With vdW-DF-C09, we obtain for B2 AlPd (space group Pm-3m) a density of states within about 0.4 eV of the Fermi level of 0.302 states/eV per atom.

With GGA-PBE, we obtain for Pt$_{5}$Au$_{3}$Ag$_{2}$ (space group P1) (remark: doubtful) a density of states within about 0.4 eV of the Fermi level of 0.713 states/eV per atom.

Calculations on CaMgGe$_{2}$Si$_{2}$ (space group R3m) with r²SCAN yield a density of states within about 0.4 eV of the Fermi level of 0.169 states/eV per atom.

With GGA-PBE, we obtain for Se$_{\mathrm{S}}$ (next to 1 Nb and 2 Ta) in a sheet of Ta$_{3}$NbS$_{8}$ (substituted fraction x = 1/24) (remark: doubtful) a density of states within about 0.4 eV of the Fermi level of 0.599 states/eV per atom.

With GGA-PBEsol, we obtain for Co$_{\mathrm{Cu}}$ in Pt$_{3}$CuAl$_{4}$ (space group R3) (substituted fraction x = 1/4) a density of states within about 0.4 eV of the Fermi level of 0.163 states/eV per atom.

With r²SCAN, we obtain for Sn$_{\mathrm{Zr}}$ (site 1 of 2) in HfZr$_{4}$N$_{5}$ (space group R-3m) (8.33% Sn substitution) a density of states within about 0.4 eV of the Fermi level of 0.301 states/eV per atom.

With GGA-PBEsol, we obtain for a neutral B interstitial in WGe2 (space group I4/mmm) (27-atom cell) a density of states within about 0.4 eV of the Fermi level of 0.274 states/eV per atom.

Calculations on neutral V$_{\mathrm{C}}$ in Zr$_{4}$CN$_{3}$ (space group R-3m) (32 atoms per supercell) with GGA-PBEsol yield a density of states within about 0.4 eV of the Fermi level of 0.308 states/eV per atom.

Calculations on 211 MAX phase Ti$_{2}$AlC with GGA-PBEsol yield a density of states within about 0.4 eV of the Fermi level of 0.409 states/eV per atom.

Calculations on neutral V$_{\mathrm{Sn}}$ in SnPt$_{2}$Se$_{6}$ (space group P-3m1) (36 atoms per supercell) with GGA-PBE yield a density of states within about 0.4 eV of the Fermi level of 0.349 states/eV per atom.

With GGA-PBE, we obtain for Hf$_{2}$VC$_{3}$ (space group P2/m) a density of states within about 0.4 eV of the Fermi level of 0.348 states/eV per atom.

With r²SCAN, we obtain for MoSiC$_{2}$ (space group P6$_{3}$mc) (remark: doubtful: the average over energy may be far from the value at the Fermi level itself, and can even change the other way) a density of states within about 0.4 eV of the Fermi level of 0.419 states/eV per atom.

Calculations on ZrTi2N3 (space group I4/mmm) with SCAN yield a density of states within about 0.4 eV of the Fermi level of 0.387 states/eV per atom.

Calculations on CoNi$_{3}$Si$_{8}$ (space group C2/m) with GGA-PBE yield a density of states within about 0.4 eV of the Fermi level of 0.227 states/eV per atom.

With DFT-LDA, we obtain for neutral Sc$_{\mathrm{Co}}$ in ScZrCo$_{4}$ (space group F-43m) (24 atoms per supercell) a density of states within about 0.4 eV of the Fermi level of 1.192 states/eV per atom.

With GGA-PBEsol, we obtain for Zr$_{2}$TaC$_{3}$ (space group P-3m1) a density of states within about 0.4 eV of the Fermi level of 0.250 states/eV per atom.

Calculations on Ga$_{\mathrm{Si}}$ (next to 2 Ge and 2 Si) in Si$_{2}$CGe (space group Pmm2) (substituted fraction x = 1/16) with GFN1-xTB (tight binding) yield a density of states within about 0.4 eV of the Fermi level of 0.239 states/eV per atom.

With GGA-PBE, we obtain for neutral Ta$_{\mathrm{Si}}$ (site 1 of 2) in TaTi$_{3}$Si$_{4}$ (space group Pmmm) (32 atoms per supercell) a density of states within about 0.4 eV of the Fermi level of 0.624 states/eV per atom.

With r²SCAN, we obtain for MnW$_{3}$Co$_{2}$Ni$_{2}$ (space group Fmm2) a density of states within about 0.4 eV of the Fermi level of 0.849 states/eV per atom.

With optB86b-vdW, we obtain for Pb$_{\mathrm{Pt}}$ in L12 Fe$_{3}$Pt (12.5% Pb substitution) a density of states within about 0.4 eV of the Fermi level of 1.209 states/eV per atom, a spin polarisation near the Fermi level of -31.38 %, a net spin moment of the cell of 63.75 μB and a largest spin moment on one atom of 2.558 μB.

Calculations on Cl substituting for Se (site 2 of 4) in TaMoSe4 (space group P-3m1) (1 in 24) with r2SCAN+D3(BJ) yield a density of states within about 0.4 eV of the Fermi level of 0.299 states/eV per atom.

Calculations on Sn$_{\mathrm{In}}$ in Al$_{3}$In (space group R-3m) (11.1% Sn-doped, under -1.5% (111) epitaxial strain) with GGA-PBEsol yield a density of states within about 0.4 eV of the Fermi level of 0.440 states/eV per atom.

Calculations on MnCo2Ge (space group Fm-3m) with GGA-PBE yield a density of states within about 0.4 eV of the Fermi level of 0.387 states/eV per atom and a largest spin moment on one atom of 3.055 μB. In the lab, it shows an ordered moment of 3.25 μB (for Mn, XMCD).

With r²SCAN, we obtain for A15 Nb3Pt (space group Pm-3n) a density of states within about 0.4 eV of the Fermi level of 1.063 states/eV per atom.

Calculations on Zn$_{3}$Si$_{2}$GeP$_{6}$ (space group P31m) with r²SCAN (remark: doubtful: the average over energy may be far from the value at the Fermi level itself, and can even change the other way) yield a density of states within about 0.4 eV of the Fermi level of 0.167 states/eV per atom.

With GGA-PBEsol, we obtain for a neutral Si-on-Mo antisite in A15 Mo3Si (space group Pm-3n) (32-atom cell) a density of states within about 0.4 eV of the Fermi level of 0.500 states/eV per atom.

With DFT-LDA, we obtain for neutral V$_{\mathrm{S}}$ (site 3 of 3) in Ti$_{2}$S$_{3}$Se (space group P3m1) (24 atoms per supercell) (remark: doubtful) a density of states within about 0.4 eV of the Fermi level of 0.463 states/eV per atom.

With PBE+D3(BJ), we obtain for HfNb3S8 (space group P-3m1) a density of states within about 0.4 eV of the Fermi level of 0.458 states/eV per atom.

With SCAN, we obtain for Hf$_{\mathrm{Sc}}$ in ScTaMo$_{4}$ (space group F-43m) (substituted fraction x = 1/4) a density of states within about 0.4 eV of the Fermi level of 0.521 states/eV per atom.

With GGA-PBE, we obtain for WMo (space group Ama2) a density of states within about 0.4 eV of the Fermi level of 0.532 states/eV per atom.

Calculations on neutral V$_{\mathrm{Mo}}$ in α-MoB$_{2}$ (24 atoms per supercell) with r2SCAN+rVV10 yield a density of states within about 0.4 eV of the Fermi level of 0.437 states/eV per atom.

With r²SCAN, we obtain for A15 Nb$_{3}$Ir a density of states within about 0.4 eV of the Fermi level of 0.658 states/eV per atom, a shear modulus (Hill average) of 110.1 GPa, a Young's modulus (Hill average) of 285.4 GPa, an elastic constant C11 of 443.6 GPa, an elastic constant C12 of 128.2 GPa and an elastic constant C44 of 86.26 GPa.